Simulation summary

Heusler ScCo2Sn; OFR2; density of states within about 0.2 eV of the Fermi energy 0.361 states/eV per atom; mean Fermi velocity ⟨vF⟩ 4.482 10⁵ m/s; spin polarization P close to the Fermi level 71.47 %; maximum local spin moment 0.715 μB [experimental value: ordered moment = 0.55 μB (for Co, magnetization at 5 K)]
Sr2Ni3 in No. 71; DFT (PBEsol); D_calc 5.992 g/cm^3; mean nearest-neighbour distance 2.660 angstrom; unit-cell edge length a 4.202 angstrom; b 5.050 angstrom; unit cell dimension c 9.175 angstrom; average distance from the Ni site to its first coordination shell 2.754 angstrom
GaSeS in Pmna; DFT (PBEsol) (remark: doubtful: it relaxed to a cell whose proportions differ from the given one's by over 8%); volume 23.2 Å^3/atom
HfTi3N4 in No. 25; DFT (PBEsol); electron-phonon mass enhancement parameter λ 0.383; electronic MFP λe (T = 300 K) 7.495 nm
CsLiTeBrCl5 in No. 1; PET-OMAD-S (machine-learned potential); ΔEf -1.23 eV atom⁻¹
Sr2BiI in No. 166; hybrid DFT (HSE06); volume 41.5 Å^3/atom
TiRuNiAl in No. 216; RPA@r²SCAN (remark: doubtful: it includes the strain energy of another functional's geometry); ΔEf -0.65 eV atom⁻¹
BaCoNiP2 in No. 119; DFT (PBEsol); density of states within about 0.2 eV of the Fermi energy 0.893 states/eV per atom; spin polarization P close to the Fermi level -10.75 %; maximum local spin moment 0.310 μB
IrPt2Zn in P4/mmm; DFT (PBEsol); calculated band gap 0.00 eV
InPO2 in No. 166; DFT (PBEsol); ΔEf -0.95 eV atom⁻¹
ilmenite-type MnNiO3, -1% biaxial strain in the (0001) plane; DFT (r2SCAN) (remark: without LO-TO splitting); highest Γ-point phonon frequency 675 cm^-1
GaAl3N4 in P-4m2, -1% biaxial strain in the (100) plane; DFT (PBEsol); calculated smallest direct gap 3.161 eV [experimental value: Al0.75Ga0.25N (alloy, wurtzite, P63mc): band gap = 5.25 eV (film, 300 K, deep-UV photoluminescence)]
Cd3ZnSTe3 in R3m; MACE-MPA-0 (machine-learned potential); ΔEf -0.50 eV atom⁻¹
MgZr3O in Pm-3m; MACE-MPA-0 (machine-learned potential) (remark: without LO-TO splitting); highest Γ-point phonon frequency 423 cm^-1
H2MgO2 in Cm; HSE06+BSE; lowest direct exciton binding energy 0.888 eV; first bright exciton energy EX 5.636 eV; real part of the complex refractive index at 589 nm with excitonic effects 1.608 [experimental value: H2MgO2 (brucite, P-3m1): refractive index = 1.58 (at 589 nm)]
BaMgCuAs2 in No. 119; PET-OMAD-S (machine-learned potential); ΔEf -0.69 eV atom⁻¹
CuAu2In in No. 123, on the lattice of PdAu2In; DFT (PBEsol); calculated band gap 0.00 eV
GeCu2O4 in No. 15; hybrid DFT (HSE06); lowest zone-center optical phonon frequency (negative if imaginary) 117.0 cm^-1
Au2Ni4In2BC in No. 139; DFT (r2SCAN); ΔEf 0.16 eV atom⁻¹
La3Sb2Te in No. 164, on the lattice of Y3Sb2Te; DFT (LDA); density of states within about 0.2 eV of the Fermi energy 0.290 states/eV per atom
In2GaP3 in No. 146; DFT (r2SCAN); ΔEf -0.40 eV atom⁻¹
Sr2PdPtAs2 in No. 7; rev-vdW-DF2; density of states within about 0.4 eV of the Fermi energy 0.421 states/eV per atom
Sr4B2O6BrCl in P3m1, on the lattice of Ba4B2O6BrCl; hybrid DFT (HSE06); calculated smallest direct gap 4.523 eV
NaAlTe2 in C2; DFT (r2SCAN); volume 46.0 Å^3/atom
Cs2KTl3I6 in No. 8; MACE-MPA-0 (machine-learned potential); G_VRH 4.58 GPa; E_VRH 11.90 GPa; highest zone-center phonon frequency of the computed cell 76.88 cm^-1; alloy formation enthalpy from the R3m parent compounds KTlI2 and CsTlI2 3.489 meV atom⁻¹; ν_VRH 0.298; longitudinal wave velocity of the polycrystalline aggregate 1.862 km/s
Si7Ge9 in P3m1, +2.4% uniaxial strain along [0001], other dimensions held; DFT (PBEsol); E(ε) − E(0) 6.885 meV atom⁻¹; axial stress under uniaxial loading (tensile positive) 4.197 GPa
Sr2Cu in No. 58, on the lattice of Sr2Au; vdW-DF-C09; calculated band gap 0.00 eV
W3TiCN3 in P4mm, on the lattice of Hf3TiCN3; r²SCAN+SOC; density of states within about 0.2 eV of the Fermi energy 0.507 states/eV per atom
GaAg3 in Pm-3m; rVV10; density of states within about 0.2 eV of the Fermi energy 0.339 states/eV per atom
Ta2Nb2Pt in No. 8, +2.4% uniaxial strain along [010]; hybrid DFT (HSE06); density of states within about 0.2 eV of the Fermi energy 0.612 states/eV per atom; E(ε) − E(0) 5.127 meV atom⁻¹; axial stress under uniaxial loading (tensile positive) 4.114 GPa
VPd3Se4 in No. 215; PET-OMat-S (machine-learned potential); ΔEf -0.48 eV atom⁻¹
Mg2ZnSTe2 in No. 44; mBEEF; volume 28.3 Å^3/atom